Computed values

Measurements on Si0.5Ge0.5 (diamond-type random alloy, Fd-3m) find a highest zone-centre phonon of 490 cm⁻¹ (film, 300 K, Raman scattering).
Q: What does PET-OMAD-S (machine-learned potential) give for ordered Si0.5Ge0.5 (No. 156) ((0001) in-plane biaxial strain of -0.8%) (remark: without LO-TO splitting)?
A: The highest zone-center phonon is 484 cm-1.

Task: estimate the r2SCAN+rVV10 result for 1T-TaSe2 ((0001) in-plane biaxial strain of -1%) (remark: without LO-TO splitting).
Answer: highest zone-center phonon 272 cm-1

As measured, MgTiO3 (R-3) has a highest zone-centre phonon of 714 cm⁻¹ (powder, 293 K, Raman spectroscopy).
Q: What does WC give for MgTiO3 (No. 221) (remark: without LO-TO splitting)?
A: The highest zone-center phonon is 641 cm-1.

Q: What does MACE-MPA-0 (machine-learned potential) give for EuZn2PAs (No. 156) (remark: without LO-TO splitting)?
A: The highest zone-center phonon is 248 cm-1.

Task: estimate the MACE-MPA-0 (machine-learned potential) result for Co2Ni3Si10 (No. 166) (remark: without LO-TO splitting).
Answer: highest zone-center phonon 355 cm-1

Q: What does PBE give for ordered CaZnS1.5Se0.5 (No. 156) (remark: without LO-TO splitting)?
A: The highest zone-center phonon is 333 cm-1.

Task: estimate the MACE-MPA-0 (machine-learned potential) result for Cu4ScGa3O8 (No. 164) (remark: without LO-TO splitting).
Answer: highest zone-center phonon 679 cm-1

Task: estimate the MACE-MPA-0 (machine-learned potential) result for Ni3SSe2 (No. 63) (remark: without LO-TO splitting).
Answer: highest zone-center phonon 327 cm-1

Q: What does PBEsol give for CaCl2 (No. 225) (under +2.25% shear between [110] and [001]) (remark: without LO-TO splitting)?
A: The highest zone-center phonon is 195 cm-1.

Task: estimate the PET-OMat-S (machine-learned potential) result for Na3P (No. 225) (remark: without LO-TO splitting).
Answer: highest zone-center phonon 193 cm-1

Task: estimate the PBEsol result for LiNbO3-type LiTaO3 ((0001) in-plane biaxial strain of +2.25%) (remark: without LO-TO splitting).
Answer: highest zone-center phonon 899 cm-1

Q: What does MACE-MPA-0 (machine-learned potential) give for ordered PbHf0.5Zr0.5O3 (No. 123) (remark: without LO-TO splitting)?
A: The highest zone-center phonon is 740 cm-1.

Q: What does GFN1-xTB (tight binding) give for In3PAs2 (No. 44) (remark: without LO-TO splitting)?
A: The highest zone-center phonon is 326 cm-1.

Q: What does EAM (force field) give for D03 Cu3Al (No. 225) (remark: without LO-TO splitting)?
A: The highest zone-center phonon is 267 cm-1.

Task: estimate the PET-OMat-S (machine-learned potential) result for HfNiGe2Si2 (No. 5) (remark: without LO-TO splitting).
Answer: highest zone-center phonon 326 cm-1

Task: estimate the PET-OMat-S (machine-learned potential) result for ordered PbS0.25Se0.25Te0.5 (No. 10) (remark: without LO-TO splitting).
Answer: highest zone-center phonon 144 cm-1